{"formula": "Hg2Zn5S5Se2", "sg": "R3m, No. 160", "xc": "PET-OMat-S (machine-learned potential)", "elastic constant C44 [GPa]": 22.95, "VRH Poisson's ratio": 0.309, "polycrystalline longitudinal sound velocity [km/s]": 4.130, "shear sound speed (polycrystalline) [km/s]": 2.170, "Debye temperature (elastic) [K]": 254.0}
{"formula": "In5GaP3Sb3", "sg": "P3m1, No. 156", "xc": "DFT (PBEsol)", "average volume per atom [A^3/atom]": 28.9}
{"formula": "In3AuSb4", "sg": "P4/mmm", "xc": "MS2", "electronic DOS in a window of about ±0.2 eV centered on the Fermi energy [states/eV per atom]": 0.529}
{"formula": "Sc4RuCu2Zn", "sg": "R-3m, No. 166", "case": "on the lattice of Sc4RuPd2Zn", "xc": "WC", "electronic DOS in a window of about ±0.2 eV centered on the Fermi energy [states/eV per atom]": 0.713}
{"formula": "CaY2Au2AgIn3", "sg": "Imm2, No. 44", "xc": "BEEF-vdW", "remark": "doubtful: it includes the strain energy of another functional's geometry", "configurational energy (Amm2 ordering taken as zero) [meV per atom]": -1.868}
{"formula": "Pt2NiCu9", "sg": "Cmmm", "xc": "EAM (force field)", "average volume per atom [A^3/atom]": 11.7}
{"formula": "InAl5Sb6", "sg": "Pm", "xc": "mBJ", "computed band-gap energy [eV]": 1.52}
{"formula": "LaZn3O4", "sg": "Pm-3n, No. 223", "xc": "hybrid DFT (HSE06)", "average volume per atom [A^3/atom]": 12.6}
{"formula": "Li4Cu5", "sg": "I4/mmm", "xc": "RPA@r²SCAN", "remark": "doubtful: it includes the strain energy of another functional's geometry", "heat of formation [eV/atom]": 0.00}
{"formula": "C16H15", "sg": "P-1, No. 2", "case": "at 1 GPa", "measured": "C16H15 (P-1): a = 8.157, b = 8.816, c = 9.173 Å (single crystal, 100 K, single-crystal X-ray diffraction, on the paper's own axes)", "xc": "r²SCAN+D3(BJ)", "lattice parameter along the a axis [angstrom]": 8.071, "lattice parameter b [angstrom]": 8.096, "length of lattice vector c [angstrom]": 8.734, "ρ [g/cm3]": 1.378, "mean distance to the closest neighbouring atom [angstrom]": 1.158, "distance from carbon to the closest atom in its first coordination shell [angstrom]": 1.082}
{"formula": "BaFeS2O8", "sg": "P-3m1, No. 164", "case": "-0.75% uniaxial strain along [0001]", "xc": "DFT (r2SCAN)", "average volume per atom [A^3/atom]": 14.4}
{"formula": "PtCu", "sg": "C2, No. 5", "case": "-3.6% biaxial strain in the (100) plane, other dimensions held", "xc": "DFT (r2SCAN)", "E(ε) − E(0) [meV per atom]": 63.66, "avg. in-plane stress (+ = tension) [GPa]": -22.83}
{"formula": "Mg2Sc2Pd3Pt9", "sg": "Fmm2, No. 42", "xc": "DFT (PBEsol)", "average volume per atom [A^3/atom]": 15.2}
{"formula": "Cu2ZnIn2Se5", "sg": "Cm, No. 8", "case": "on the lattice of Cu2CdIn2Se5", "xc": "DFT (r2SCAN)", "mean distance to the closest neighbouring atom [angstrom]": 2.495, "⟨d⟩ from the Zn site to its 4 NNs [angstrom]": 2.516}
{"formula": "Ta7Pt6", "sg": "R-3m, No. 166", "xc": "BEEF-vdW", "electronic DOS in a window of about ±0.4 eV centered on the Fermi energy [states/eV per atom]": 0.737}
{"formula": "SrCa4Ag5", "sg": "P4/mmm, No. 123", "xc": "WC", "computed band-gap energy [eV]": 0.00}
{"formula": "CaMgGe", "sg": "P-62m, No. 189", "case": "+0.8% uniaxial strain along [0001]", "xc": "hybrid DFT (HSE06)", "strong-absorption onset (α = 10 μm⁻¹) [eV]": 1.777, "optical reflectance for 589 nm light [%]": 59.02, "index of refraction n for 589 nm light": 6.034, "absorption index k at 589 nm": 3.069, "index of refraction n for 193 nm light": 0.997, "absorption index k at 193 nm": 1.950}
{"formula": "L12 PdCu3", "sg": "Pm-3m, No. 221", "case": "-3% uniaxial strain along [111]", "measured": "unstrained PdCu3 (Pm-3m): volume 12.56 Å³/atom (diffraction)", "xc": "PET-OMat-S (machine-learned potential)", "average volume per atom [A^3/atom]": 12.6}
{"formula": "Ca2NbIrO6", "sg": "Fm-3m, No. 225", "xc": "HLE17", "computed band-gap energy [eV]": 1.80}
{"formula": "Y3Cu4Ge4", "sg": "Immm, No. 71", "case": "+1.5% uniaxial strain along [001]", "xc": "DFT (PBEsol)", "E(ε) − E(0) [meV per atom]": 2.369, "uniaxial stress (tension positive) [GPa]": 2.875}
{"formula": "Sr3Fe2O4Cl2", "sg": "I4/mmm, No. 139", "xc": "DFT (r2SCAN)", "average volume per atom [A^3/atom]": 16.1}
{"formula": "HfSn4Se10", "sg": "P-3m1, No. 164", "case": "-4.5% uniaxial strain along [1-100]", "xc": "HSE06+D3", "lattice parameter along the a axis [angstrom]": 3.682, "length of lattice vector c [angstrom]": 32.06, "ρ [g/cm3]": 6.189, "mean distance to the closest neighbouring atom [angstrom]": 2.640, "distance from hafnium to the closest atom in its first coordination shell [angstrom]": 2.633, "d_max from Hf to its first coordination shell [angstrom]": 2.675}
{"formula": "Y4PdO7", "sg": "C2/m, No. 12", "xc": "DFT (PBEsol)", "remark": "doubtful", "hole effective mass (harmonic mean over directions) [mₑ]": 1.424}
{"formula": "C8H6N2O2S4", "sg": "P-1", "xc": "r²SCAN+rVV10", "computed smallest direct gap [eV]": 1.460}
{"formula": "Pt10AlGaAs2", "sg": "I4/mmm, No. 139", "xc": "hybrid DFT (HSE06)", "average volume per atom [A^3/atom]": 15.5}
{"formula": "Ba4SbAsBr2", "sg": "I-4m2, No. 119", "xc": "PET-OMat-S (machine-learned potential)", "Voigt–Reuss–Hill shear modulus [GPa]": 13.65, "modulus of elasticity (Hill average) [GPa]": 33.81, "elastic constant C11 [GPa]": 62.36, "elastic constant C12 [GPa]": 8.68, "elastic constant C13 [GPa]": 7.93, "elastic constant C33 [GPa]": 30.60}
{"formula": "Cr2TiNbN4", "sg": "P2/m, No. 10", "case": "spins parallel", "xc": "WC", "electronic DOS in a window of about ±0.4 eV centered on the Fermi energy [states/eV per atom]": 0.431, "spin polarization P close to the Fermi level [%]": -13.73, "largest atomic spin magnetic moment [μB]": 1.992}
{"formula": "Mg2InN", "sg": "R-3m", "xc": "LDA (VWN)", "electronic DOS in a window of about ±0.2 eV centered on the Fermi energy [states/eV per atom]": 0.229, "Fermi-surface average of vF [10⁵ m/s]": 6.660}
{"formula": "NaBiTi2O6", "sg": "C2/m", "xc": "MACE-MPA-0 (machine-learned potential)", "Voigt–Reuss–Hill shear modulus [GPa]": 35.71, "modulus of elasticity (Hill average) [GPa]": 92.25, "energy relative to the C2/c phase [meV per atom]": 13.71, "VRH Poisson's ratio": 0.292, "polycrystalline longitudinal sound velocity [km/s]": 5.246, "shear sound speed (polycrystalline) [km/s]": 2.844}
{"formula": "C4H12Ag2N4O8Pt", "sg": "P2_1/c, No. 14", "case": "at 1.5 GPa", "xc": "DD-RSH-CAM", "computed smallest direct gap [eV]": 4.795}
{"formula": "LiIn5S4Se4", "sg": "P-42m, No. 111", "case": "-2% uniaxial strain along [110]", "xc": "DFT (r2SCAN)", "average volume per atom [A^3/atom]": 26.7}
{"formula": "Cr3Pt13", "sg": "Amm2, No. 38", "case": "on the lattice of Cr3Ir13", "xc": "hybrid DFT (HSE06)", "electronic DOS in a window of about ±0.4 eV centered on the Fermi energy [states/eV per atom]": 0.597, "spin polarization P close to the Fermi level [%]": 30.60, "largest atomic spin magnetic moment [μB]": 3.184}